At the HSE level, wurtzite beryllium telluride ((11-20) biaxial strain, ε = +1.5%) shows a calculated band gap of 2.82 eV. As measured, unstrained BeTe (F-43m) has a band gap of 2.8 eV (indirect). At the HSE level, the strontium aluminum gallium sulfide Sr2Al7GaS14 (space group P1) shows a calculated band gap of 3.59 eV. At the DD-RSH-CAM level, the lithium cadmium aluminum sulfide LiCd2AlS4 (space group I-42m) shows a calculated band gap of 4.10 eV. According to HSE, intermetallic V4AuGa (space group Cmmm) has a calculated band gap of 0.00 eV. According to HSE, Ga3Al3P2Sb4 (space group P3m1) (-1.5% uniaxial strain along [11-20]) has a calculated band gap of 0.18 eV. According to HISS+SOC, Al2 S2 Se1 (space group Cc) has a calculated band gap of 4.54 eV. According to HSE, the titanium platinum silicide TiPtSi (space group F-43m) (under 6 GPa) has a calculated band gap of 1.66 eV. According to HSE, Ba2MgInZn2Ga4 (space group C222) has a calculated band gap of 0.00 eV. According to GGA-PBEsol, ordered Si0.5Sn0.5 (space group P-6m2) ((0001) biaxial strain, ε = -0.8%) (remark: doubtful: the gap is so narrow that the bands may be crossed or inverted) has a calculated band gap of 0.11 eV. According to GGA-PBEsol, the strontium palladium silver phosphide Sr2PdAgP2 (space group P-6m2) has a calculated band gap of 0.00 eV. At the r²SCAN level, 2H-ScCuO2 (space group P63/mmc) (uniaxial strain ε = -2% along [0001]) shows a calculated band gap of 2.59 eV. Experimentally, unstrained ScCuO2 (phase not stated) has an optical gap of 3.3 eV. According to SCAN0, Ge1 Hf3 O8 (space group I-42m) has a calculated band gap of 7.34 eV. According to SCAN, the indium gallium phosphide In2GaP3 (space group P3m1) has a calculated band gap of 0.84 eV. At the HISS level, the hafnium tantalum germanide HfTaGe4 (space group C2/m) shows a calculated band gap of 0.00 eV. According to optB88-vdW, hexagonal Pd2Ge has a calculated band gap of 0.00 eV. At the HSE level, Sc3In2Al2N7 (space group R-3m) (+2% biaxial strain in the (0001) plane) shows a calculated band gap of 1.78 eV. At the OFR2 level, Au1 P1 S2 (space group Cm) shows a calculated band gap of 0.52 eV. At the HSE level, InAlP2 (space group P-4m2) (+1% biaxial strain in the (110) plane) shows a calculated band gap of 2.17 eV. In the lab, Al0.5In0.5P (alloy, F-43m) shows a smallest direct gap of 2.69 eV (film, 5 K). At the HSE level, Ga1 N2 S1 Ti4 (space group P-6m2) shows a calculated band gap of 0.00 eV. According to SOGGA11, SrCaPb2O6 (space group Pmc21) has a calculated band gap of 1.35 eV. At the HSE level, ordered HgS0.5Te0.5 (space group P-4m2) shows a calculated band gap of 0.00 eV. At the GGA-PBEsol level, Ga1 In3 P3 Sb1 (space group R3m) (+3% [1-100] uniaxial strain, lateral dimensions fixed) shows a calculated band gap of 0.00 eV. At the DFT-LDA level, pyrite-type magnesium peroxide ((001) biaxial strain, ε = -3%) shows a calculated band gap of 4.05 eV. Measurements on MgO2 (Pa-3) find an optical gap of 4.41 eV (nanostructure, UV-Vis absorption). According to HSE06+D3(BJ), Pt3SO5 (space group R3) has a calculated band gap of 2.72 eV.